Within r²SCAN+D4, CsNSe [Amm2, orthorhombic] is found to have a formation enthalpy of 0.2 eV per atom.
NbZrHf2O8 [P2, monoclinic] was studied in GGA-PBE, where its atomic volume equals 14 Å^3/atom.
As measured, SiZrO4 (I41/amd) has a volume of 10.97 Å³/atom (diffraction). SiZrO4 [P-4m2] was studied in GGA-PBE, where its atomic volume equals 11 Å^3/atom.
NbTa2Si6 [C222, orthorhombic] was studied in r²SCAN (remark: doubtful: it includes the strain energy of another functional's geometry), where its formation enthalpy equals -0.5 eV per atom.
hcp Rh [P63/mmc] (+1% uniaxial strain along [0001]) was studied in GGA-PBE, where its DOS within ~0.2 eV of E_F equals 1.758 states/eV per atom, its energy difference ΔE with respect to the unstrained lattice equals 1.367 meV/atom and its uniaxial stress (tension positive) equals 2.869 GPa.
AlIn2As3 [I-4m2, tetragonal] was studied in GGA-PBE, where its atomic volume equals 27 Å^3/atom.
TiZrBa2O6 [Fm-3m, cubic] (+1% (001) biaxial strain) was studied in PET-OMat-S (machine-learned potential), where its energy difference ΔE with respect to the unstrained lattice equals 2.612 meV/atom and its average in-plane stress (σ_xx + σ_yy)/2 (tensile > 0) equals 2.926 GPa.
CoMg5O6 [P3m1] was studied in GGA-PBEsol, where its formation enthalpy equals -2.4 eV per atom.
WTaTe4 [P-6m2, hexagonal] was studied in rev-vdW-DF2, where its DOS within ~0.2 eV of E_F equals 0.518 states/eV per atom.
When unstrained Rb3Au3Sb2 (R-3m) is measured, the volume is 32.49 Å³/atom (diffraction). Rb3Au3Sb2 [R-3m] (-1.5% uniaxial strain along [0001]) was studied in PET-OMAD-S (machine-learned potential), where its atomic volume equals 32 Å^3/atom.
Within HSE, SnHfO4 [P-4m2, tetragonal] (under 10 GPa) is found to have a computed E_g (direct) of 3.885 eV.
Within GGA-PBE, TaSiC2 [P63mc, hexagonal] is found to have a ρ of 7.760 g/cc, an average nearest-neighbor distance ⟨d_NN⟩ of 1.971 Å, a lattice parameter a of 3.216 Å, a c-axis lattice parameter of 11.13 Å and a mean bond length between the Ta site and its 4 nearest neighbours of 2.086 Å.
Within GGA-PBE, HgPd5 [P3m1, trigonal] is found to have a ρ of 12.44 g/cc, an average nearest-neighbor distance ⟨d_NN⟩ of 2.797 Å, a lattice parameter a of 2.880 Å, a c-axis lattice parameter of 27.25 Å and a mean bond length between the Pd site and its 12 nearest neighbours of 2.840 Å.
Within GGA-PBEsol, YInN2 [R3m, rhombohedral] is found to have a Hill shear modulus of 34.95 GPa, a Hill-averaged Young's modulus of 95.73 GPa, an elastic stiffness constant C11 of 190.3 GPa, an elastic stiffness constant C12 of 95.38 GPa and an elastic stiffness constant C13 of 81.70 GPa.
Within HSEsol, Sc2YN3 [Immm, orthorhombic] (-0.5% [100] uniaxial strain) is found to have a computed E_g (direct) of 1.451 eV.
Within GGA-PBEsol, Ta3Ir2Co6Al [Cm] is found to have a shortest Ta–X distance (X in the first shell) of 2.477 Å and a longest Ta bond length in the first coordination shell of 3.174 Å.
When unstrained WC (P-6m2) is measured, the volume is 10.38 Å³/atom (300 K, diffraction). Within GGA-PBEsol, WC [Fm-3m, cubic] (-1% (110) biaxial strain) is found to have an atomic volume of 10 Å^3/atom.
Within optB88-vdW, cubic SnSrO3 is found to have a polycrystalline Poisson's ratio ν (Hill average) of 0.226, an aggregate compressional wave velocity V_P of 6.515 km s⁻¹, a speed of sound (shear waves, polycrystal) of 3.877 km s⁻¹ and a Debye temperature (elastic) of 530.3 K.
Within HSE06@PBE, SrAl2SnO6 [R32] is found to have a computed band gap of 2.1 eV.
Within GGA-PBE, HfZrGe2O8 [I-4] (+3% biaxial strain in the (001) plane) (remark: doubtful) is found to have a directionally averaged hole effective mass (harmonic mean) of 0.943 m₀ and an energy difference ΔE with respect to the unstrained lattice of 24.44 meV/atom.
Measurements on InAgS2 (Pna21) find a volume of 24.22 Å³/atom (diffraction). Within GGA-PBEsol, orthorhombic InAgS2 is found to have an atomic volume of 24 Å^3/atom.
MoW3S4Te4 [Pm, monoclinic] was studied in r²SCAN+D3(BJ), where its atomic volume equals 22 Å^3/atom.
Within revPBE, a free-standing 2D crystal of CrOCl (biaxially strained in plane by +0.8%) is found to have a maximum local spin moment of 3.071 μB.
InAuS3 [Cc] (+1.5% biaxial strain in the (001) plane) was studied in GGA-PBEsol, where its electron band mass equals 0.74 m₀.
Ga4SbP3As2 [Cm, monoclinic] was studied in HSE06@PBE, where its computed band gap equals 0.6 eV.
Si2CO6 [C222, orthorhombic] was studied in r²SCAN+rVV10, where its electron band mass equals 0.53 m₀.
PrYO2F2 [R3m] was studied in SevenNet-0 (machine-learned potential), where its compression modulus equals 117 GPa.
Within GGA-PBE, rock-salt BiSc [Fm-3m, cubic] is found to have a DOS within ~0.2 eV of E_F of 0.199 states/eV per atom, an average Fermi velocity of 6.064 10⁵ m/s, a Hill shear modulus of 31.08 GPa, a Hill-averaged Young's modulus of 79.30 GPa, an elastic stiffness constant C11 of 132.7 GPa and an elastic stiffness constant C12 of 22.00 GPa.
Al6N5P [Cm, monoclinic] was studied in MACE-MPA-0 (machine-learned potential), where its Hill shear modulus equals 79.34 GPa and its Hill-averaged Young's modulus equals 204.0 GPa.
Ni2Pd5Co3 [P3m1, trigonal] (uniaxial strain ∥ [11-20]: +3%, transverse dimensions constant) was studied in GGA-PBE, where its average nearest-neighbor distance ⟨d_NN⟩ equals 2.568 Å, its shortest Pd–X distance (X in the first shell) equals 2.611 Å and its longest Pd bond length in the first coordination shell equals 2.881 Å.
Within GGA-PBEsol, MoNbTa2P4 [P3m1, trigonal] is found to have an atomic volume of 15 Å^3/atom.
Within PBE+D3(BJ), ZrHf2S5Te [P3m1, trigonal] (+0.8% (0001) biaxial strain) is found to have a lattice strain Δd/d_0 of the (0001) planes of -0.362 %.